Computed values

Formula; Symmetry; Functional; Remark; Result; experiment
Cr₂SiO₄ (chromium(II) orthosilicate); #70; r2SCAN0; in its own antiferromagnetic order; net magnetization 0.00 μB per atom; -
1T-zirconium(IV) sulfide; #164; r2SCAN+rVV10; -; atomisation energy per atom 5.84 eV/atom; cohesive energy 5.98 eV per atom (heats of formation)
Gd₃Ga₅O₁₂ garnet; -; r2SCANh; -; "G (polycrystalline average) 89.7 GPa; aggregate Young's modulus 231 GPa; Poisson's ratio of a randomly oriented polycrystal 0.285; elastic stiffness coefficient c11 294 GPa; elastic stiffness coefficient c12 121 GPa; elastic stiffness coefficient c13 121 GPa"; shear modulus 88 GPa (garnet, single crystal, average from measured elastic constants, Brillouin scattering), Young's modulus 225 GPa (single crystal, undoped), Poisson's ratio 0.28 (garnet, single crystal, average from measured elastic constants, Brillouin scattering), C11 285.7 GPa (garnet, single crystal, 293 K, sample labelled [100]), C12 114.9 GPa (garnet, single crystal, 293 K, sample labelled [110])
BaMgF₄ (barium magnesium fluoride); #36; revTPSS; -; theoretical direct gap Eg^dir 7.34 eV; optical gap 9.5 eV (absorption onset from transmission and excitation spectra)
rock-salt LaTe; Fm-3m; revTPSS; -; heat of formation -1.67 eV/atom; formation enthalpy -279.2 kJ/mol (298 K, Knudsen effusion mass spectrometry)
AlB2-type titanium diboride; -; HSE06+D3; -; "unit-cell parameter a 2.981 Å; lattice parameter c 3.153 Å"; a = 3.032, c = 3.222 Å (hexagonal)
rutile magnesium fluoride; -; AM05; -; "unit-cell parameter a 4.664 Å; lattice parameter c 3.074 Å"; a = 4.62 Å (tP6)
normal spinel magnesium aluminum oxide; -; r2SCANh; of the electrons alone, at long wavelengths; "optical refractive index 1.69; birefringence δ 0.000"; refractive index 1.72 (cubic spinel, ceramic)
siderite (ferrous carbonate); -; r2SCAN+rVV10; -; bulk elastic modulus 131 GPa; bulk modulus 117 GPa (calcite structure, powder, 300 K, high-pressure XRD)
xenotime erbium orthophosphate; -; DFT-PBEsol; -; heat of formation -3.15 eV/atom; formation enthalpy -1985 kJ/mol (powder, 298 K, oxide-melt drop solution calorimetry)
Ni3B; Pnma; MACE-MPA-0 (a learned potential that was trained on PBE), at its own relaxed structure and not DFT's; -; heat of formation -0.26 eV/atom; formation enthalpy -88.9 kJ/mol (orthorhombic, 298 K)
CrB-type YSi; Cmcm; revPBE; -; heat of formation -0.84 eV/atom; formation enthalpy -135 kJ/mol (298 K)